Simulation summary

Calculations on the (100) surface plane of Al₅Ni₄Co [C2/m, monoclinic] (film thickness 11.7 Å) with PET-OMat-S (machine-learned potential) yield a surface energy γ of 1.91 J/m2.

With DFT-r2SCAN, we obtain for Pb12S10TeSe [C2/m] a Pb₆S₅Te–Pb₆S₅Se mixing energy (C2/m endmembers as reference) of 0.578 meV atom⁻¹.

With DFT-HSE06, we obtain for the (110) surface of ZrRhZnIn [F-43m] (4.6 Å film) a DOS within ~0.2 eV of E_F of 0.656 states/eV per atom.

With DFT-PBEsol, we obtain for a (110) slab of AlCo₂Ru (≈8-Å-thick layer) a unit-cell edge length a of 4.083 Å, a b lattice parameter of 5.774 Å, a mean NN distance of 2.446 Å and a distance between the outermost atomic planes of 6.252 Å.

With evGW@r²SCAN, we obtain for silver at the aluminum position (site 1 of 3) in Al₄CO₄ [Cmc2₁, orthorhombic] (substituted fraction x = 1/24) (remark: doubtful) a calculated largest energy gap near the Fermi level of 3.094 eV.

With N12-SX, we obtain for cobalt at the hafnium position (6-fold site) in Hf₃Ge₂ [P4/mbm, tetragonal] (with 16.7% cobalt) a DOS within ~0.4 eV of E_F of 0.301 states/eV per atom.

With DFT-r2SCAN, we obtain for a neutral Sb vacancy (next to 1 Al and 3 In) in InAl2AsSb2 [P1] (48-atom cell) a mean radial displacement of the defect's first coordination shell (positive outward) of -0.375 Å and a max. displacement of host atoms of 0.788 Å.

With MACE-MPA-0 (machine-learned potential), we obtain for a neutral Te vacancy in La8Bi4SbTe3 [R-3m] (32-atom cell, from the pure elements) a formation energy of 4.21 eV.

With r²SCAN+D3(BJ), we obtain for ordered WS₁.₅Te₀.₅ [P2/m, monoclinic] an average volume per atom of 19.8 A^3/atom.

With DFT-PBEsol, we obtain for the (100) surface plane of HgS [P4₂/mnm, tetragonal] (film thickness 14.3 Å) an E_vac − E_CBM of 5.27 eV.

Calculations on sulfur at the selenium position (site 1 of 3) in ordered Cd₀.₇₅Hg₀.₂₅Se [Pmn2₁, orthorhombic] (substituted fraction x = 1/16) with optPBE-vdW (remark: doubtful: it includes the strain energy of another functional's geometry) yield a substitution energy E_sub of -0.19 eV.

Calculations on a two-dimensional structure of MoTe₂ [P-6m2, hexagonal] (layer count 4) with LAK yield an E_vac − E_CBM of 3.76 eV. Measurements on MoTe2 (P63/mmc) find an electron affinity of 4.14 eV (film, 5.6 nm, UPS valence edge combined with the Tauc gap).

Calculations on the (11-20) surface plane of MoTiC [R3m, rhombohedral] (film thickness 7.5 Å) with DFT (LDA) yield a WF of 3.64 eV.

Calculations on As substituting for S (site 3 of 7) in ZrSn3S7Se [P1] (1 in 14) with r²SCAN+D3(BJ) yield a unit-cell edge length a of 3.705 Å, a b lattice parameter of 6.420 Å, a c-axis length of 12.32 Å, an average bond length at the dopant site (3 nearest neighbors) of 2.739 Å and a volumetric strain based on volume per atom of -0.217 %.

With DFT-PBEsol, we obtain for carbon at the oxygen position (site 2 of 8) in TaBiO₄ [P-1, triclinic] (with 3.12% carbon) a M_tot per cell of 2 μ_B.

Calculations on P substituting for Se (site 1 of 7) in Pt4SSe7 [P3m1] (1 in 21) with rVV10 yield a DOS within ~0.4 eV of E_F of 0.272 states/eV per atom.

With HSE06+D3, we obtain for Re2SSe2Te [P-1] a calculated bandgap of 1.40 eV.

With HSEsol, we obtain for a (110) film of ThIrBi (about 7 Å thick, with Y for the outermost Th) (remark: doubtful: this k-mesh is coarse for a metal) a WF of 3.79 eV.

With DFT-HSE06, we obtain for sulfur at the bromine position in CsO₃Br [R3m, rhombohedral] (substituted fraction x = 1/9) a calculated largest energy gap near the Fermi level of 3.015 eV, a calculated energy separation between the highest filled and lowest empty states of 3.015 eV, a M_tot per cell of 1 μ_B and a largest atomic spin magnetic moment of 0.139 μ_B.

With DFT-PBEsol, we obtain for a neutral vacant silicon site in ordered ZnGe₀.₅Si₀.₅N₂ [I-42m, tetragonal] (40-atom host supercell) (remark: doubtful) a calculated largest energy gap near the Fermi level of 1.534 eV.

Calculations on zirconium at the hafnium position in Ir₂Hf₂Ca [I4/mmm, tetragonal] (substituted fraction x = 1/10) with DFT-HSE06 yield a DOS within ~0.4 eV of E_F of 0.505 states/eV per atom.

Calculations on Ir₁₁PdTa₄ [P4/mmm, tetragonal] (intermediate defect pair) with HSE12s yield a DOS within ~0.4 eV of E_F of 0.279 states/eV per atom.

With MACE-MPA-0+D3(BJ) (machine-learned potential), we obtain for antimony at the selenium position in LiH₂SeI [Pmma, orthorhombic] (substituted fraction x = 1/8) a substitution energy E_sub of 1.91 eV.

Calculations on ScMg₅Ca₄ [P4/mmm, tetragonal] with DFT (LDA) yield a DOS within ~0.2 eV of E_F of 0.979 states/eV per atom.